Calculated properties

* alpha-GeSe (Pnma): r2SCAN-L enthalpy of formation -0.2 eV/atom [experiment: formation enthalpy = -50.3 kJ/mol, or -0.26066 eV/atom (298.15 K)]
* YNiAl (P-62m): DFT-PBE enthalpy of formation -0.6 eV/atom
* type-I clathrate K4Si23: DFT-PBEsol enthalpy of formation -0.1 eV/atom
* skutterudite cobalt triphosphide: DFT-r2SCAN enthalpy of formation -0.5 eV/atom [experiment: formation enthalpy = -48.9 kcal/mol (298 K)]
* C15 YIr2 (Fd-3m): DFT-PBE enthalpy of formation -0.8 eV/atom [experiment: formation enthalpy = -178.2 kJ/mol (powder, direct synthesis calorimetry at 1473 K)]
* tetragonal SrC2 (I4/mmm): r2SCAN+rVV10 enthalpy of formation -0.1 eV/atom [experiment: formation enthalpy = -84.5 kJ/mol (tetragonal, 298 K)]
* antifluorite diberyllium boride: vdW-DF3-opt2 enthalpy of formation 0.0 eV/atom [experiment: formation enthalpy = -16.7 kcal/mol, or -0.241 eV/atom (298 K)]
* TmIn3 (Pm-3m): r2SCAN+D4 enthalpy of formation -0.5 eV/atom
* defect chalcopyrite mercury thiogallate: r2SCAN+rVV10 enthalpy of formation -0.7 eV/atom
* half-Heusler HfPdSn (F-43m): vdW-DF-cx enthalpy of formation -0.7 eV/atom
* beta-uranium trioxide (P21): r2SCAN+D3 enthalpy of formation -3.1 eV/atom [experiment: formation enthalpy = -3.172 eV/atom (β, 298 K, solution calorimetry)]
* neodymium tetraboride (P4/mbm): r2SCAN+rVV10 enthalpy of formation -0.6 eV/atom [experiment: formation enthalpy = -266 kJ/mol, or -0.552 eV per atom (give or take 0.016, at 298 K)]
* EuPd2Si2 (I4/mmm): DFT-PBE enthalpy of formation -0.8 eV/atom
* BeAlSiO4(OH) (P21/c): rVV10 enthalpy of formation -2.7 eV/atom [experiment: formation enthalpy = -2533 kJ/mol, or -2.9169 eV/atom (euclase, 298 K)]
* HgSO4 (Pmn21): MS2 enthalpy of formation -1.0 eV/atom [experiment: formation enthalpy = -704 kJ/mol (orthorhombic)]
* α-zirconium monosilicide (Pnma): revTPSS enthalpy of formation -1.1 eV/atom [experiment: formation enthalpy = -37 kcal/mol (FeB type, 298 K)]